First-principles data

## SrCaZnP2 [Cmc21, #36]
DFT-PBEsol results
formation energy per atom: -1.01 eV per atom

## rock-salt PbTe [Fm-3m, #225]
SevenNet-l3i5 (machine-learned potential) results
formation energy per atom: -0.42 eV per atom
measured: formation enthalpy -70.6 kJ/mol, or -0.366 eV per atom (at 298 K)

## Sc5Bi [Cmmm, #65]
DFT-HSE06 results
remark: doubtful: it includes the strain energy of another functional's geometry
formation energy per atom: -0.25 eV per atom

## Hf5Ru4Zn [P4/mmm, #123]
DFT-r2SCAN results
formation energy per atom: -0.73 eV per atom

## Mg2Y3ScPd6 [I4mm, #107]
DFT-PBEsol results
formation energy per atom: -0.80 eV per atom

## Fr8Hg2AsP3 [Pm]
DFT-HSE06 results
formation energy per atom: -0.35 eV per atom

## Ca4Ag16Bi3Sb [P-43m, #215]
OFR2 results
formation energy per atom: -0.23 eV per atom

## Pt2NiSi4 [R-3m, #166]
mBEEF results
remark: doubtful: it includes the strain energy of another functional's geometry
formation energy per atom: -0.46 eV per atom

## Y2PtSi [P21/m, #11]
r2SCAN+SOC results
remark: doubtful: it includes the strain energy of another functional's geometry
formation energy per atom: -1.13 eV per atom

## MgZn2S2Se [Imm2, #44]
DFT (LDA) results
remark: doubtful: it includes the strain energy of another functional's geometry
formation energy per atom: -0.98 eV per atom

## YNbN2 [Pnma, #62]
SevenNet-0 (machine-learned potential) results
formation energy per atom: -1.38 eV per atom

## Ga3Al2N2P3 [Cm]
DFT-HSE06 results
formation energy per atom: -0.54 eV per atom

## Y3GeC [Cmcm, #63]
DFT-PBEsol results
formation energy per atom: -0.61 eV per atom

## Sc3PtZn3Si2 [P-62m, #189]
GAM results
remark: doubtful: it includes the strain energy of another functional's geometry
formation energy per atom: -0.52 eV per atom

## IrRh2In4 [R-3m, #166]
DFT-PBEsol results
formation energy per atom: -0.29 eV per atom

## CdZn5Te6 [Cm]
PET-MAD-S 1.6 (machine-learned potential) results
formation energy per atom: -0.58 eV per atom

## KAgSe [P4/nmm, #129]
DFT-PBEsol results
formation energy per atom: -0.65 eV per atom

## Sr2Cu [Pnma]
DFT-PBEsol results
formation energy per atom: -0.04 eV per atom

## stishovite (SiO2)
DFT-PBEsol results
formation energy per atom: -2.81 eV per atom
measured: formation enthalpy -874.4 kJ/mol (stishovite, 298 K)

## La3Ag4Sn2Ge2 [C2/m, #12]
DFT-PBEsol results
remark: doubtful: it relaxed to a cell whose proportions differ from the given one's by over 8%
formation energy per atom: -0.64 eV per atom

## CaAg2In [Fm-3m, #225]
PET-OMAD-S (machine-learned potential) results
formation energy per atom: -0.32 eV per atom

## Fe5Co4Ge [C2/m, #12]
PET-OMat-S (machine-learned potential) results
formation energy per atom: -0.10 eV per atom

## Y2HfN3 [P-3m1, #164]
BEEF-vdW results
remark: doubtful: it includes the strain energy of another functional's geometry
formation energy per atom: -1.74 eV per atom

## V2OH2F2 [C2/c, #15]
DFT-r2SCAN results
formation energy per atom: -1.80 eV per atom